Within HSE06 hybrid DFT, Au6La2Zn (space group P-3m1) is found to have a formation energy from the elements of -0.62 eV per atom. C28Cl14O6 (space group P21/c) was studied in r2SCAN+D3(BJ) (remark: doubtful: it includes the strain energy of another functional's geometry), where its formation energy from the elements equals -0.22 eV per atom. Within DFT (PBEsol), Co3Si4W (space group R3) is found to have a formation energy from the elements of -0.45 eV per atom. Ga2Ti5Zn (space group I4/mmm) was studied in BEEF-vdW (remark: doubtful: it includes the strain energy of another functional's geometry), where its formation energy from the elements equals -0.27 eV per atom. MoNi2Zn (space group P4/mmm) was studied in RPA@r2SCAN, where its formation energy from the elements equals -0.13 eV per atom. Within DFT (PBEsol), CuLiSe (space group P63/mmc) is found to have a formation energy from the elements of -0.62 eV per atom. cobalt mononitride (CoN) (space group F-43m) was studied in MACE-MPA-0 (machine-learned potential), where its formation energy from the elements equals 0.07 eV per atom. Within DFT (PBEsol), Mo2CrTaN4 (space group P-3m1) is found to have a formation energy from the elements of -0.73 eV per atom. tungsten(VI) dioxydibromide (WO2Br2) (space group P4/mmm) was studied in mBEEF, where its formation energy from the elements equals -1.54 eV per atom. Experiment gives WO2Br2 (phase not stated) a formation enthalpy of -170.3 kcal/mol, or -1.477 eV/atom (298 K). Within DFT (PBEsol), Cu2HgSnTe4 (space group Aem2) is found to have a formation energy from the elements of -0.11 eV per atom. Within r2SCAN meta-GGA, CP2Si (space group P1) is found to have a formation energy from the elements of 0.23 eV per atom. Within DFT-LDA, Co4PtTi (space group F-43m) is found to have a formation energy from the elements of -0.30 eV per atom. B3Cr (space group R-3m) was studied in RPA@r2SCAN, where its formation energy from the elements equals -0.25 eV per atom. Within r2SCAN meta-GGA, AgScZn6 (space group Cmmm) (Cmmm-type ordering) is found to have a formation energy from the elements of -0.11 eV per atom. Within TPSS, MnO4Ti (space group P21/c) (remark: doubtful: it includes the strain energy of another functional's geometry) is found to have a formation energy from the elements of -2.36 eV per atom. Within HSE06 hybrid DFT, C2SiTi3V (space group Cmcm) is found to have a formation energy from the elements of -0.90 eV per atom. Ge3Se2Sn2Te3 (space group R-3m) was studied in DFT (PBEsol), where its formation energy from the elements equals -0.20 eV per atom. V3ZrS8 (space group R-3m) was studied in rev-vdW-DF2, where its formation energy from the elements equals -1.12 eV per atom. Zn5OTe4 (space group I-4) was studied in SevenNet-0 (machine-learned potential), where its formation energy from the elements equals -0.58 eV per atom. Cu2GeMgSe4 (space group I-4) was studied in SCAN, where its formation energy from the elements equals -0.54 eV per atom. Within mBEEF, CPbSiSn (space group Pmm2) (remark: doubtful: it includes the strain energy of another functional's geometry) is found to have a formation energy from the elements of 0.71 eV per atom. Within MACE-MPA-0 (machine-learned potential), Cu3AsSeS3 (space group Ama2) is found to have a formation energy from the elements of -0.19 eV per atom. GePd7 (space group Fm-3m) was studied in rSCAN (remark: doubtful: it includes the strain energy of another functional's geometry), where its formation energy from the elements equals -0.19 eV per atom. Within DFT (PBEsol), NiSi2ZnZr (space group I-4m2) is found to have a formation energy from the elements of -0.61 eV per atom. Within r2SCAN+SOC, Br2Cl2MgTl2 (space group I4/mmm) is found to have a formation energy from the elements of -1.47 eV per atom. Within PET-OMat-S (machine-learned potential), germanium disulphide (GeS2) (space group P63/mmc) (remark: doubtful: it includes the strain energy of another functional's geometry) is found to have a formation energy from the elements of 0.15 eV per atom. Experiment gives GeS2 (P21/c) a formation enthalpy of -125 kJ/mol, or -0.431 eV per atom (at 298 K, by fluorine bomb calorimetry). Within r2SCAN+rVV10, AlCo2GaMn2Pd2 (space group P-4m2) is found to have a formation energy from the elements of -0.50 eV per atom. YAlTa2O8 (space group I-4) was studied in r2SCAN meta-GGA, where its formation energy from the elements equals -3.30 eV per atom. CrO6RuTl (space group P-31m) was studied in r2SCAN meta-GGA, where its formation energy from the elements equals -1.32 eV per atom. Ni7Ag4 (space group C2/m) was studied in SevenNet-l3i5 (machine-learned potential), where its formation energy from the elements equals 0.19 eV per atom. AgCdAlTe3 (space group Cm) was studied in DFT-LDA (remark: doubtful: it includes the strain energy of another functional's geometry), where its formation energy from the elements equals -0.24 eV per atom. B7NP6 (space group R3m) was studied in r2SCAN meta-GGA, where its formation energy from the elements equals -0.39 eV per atom.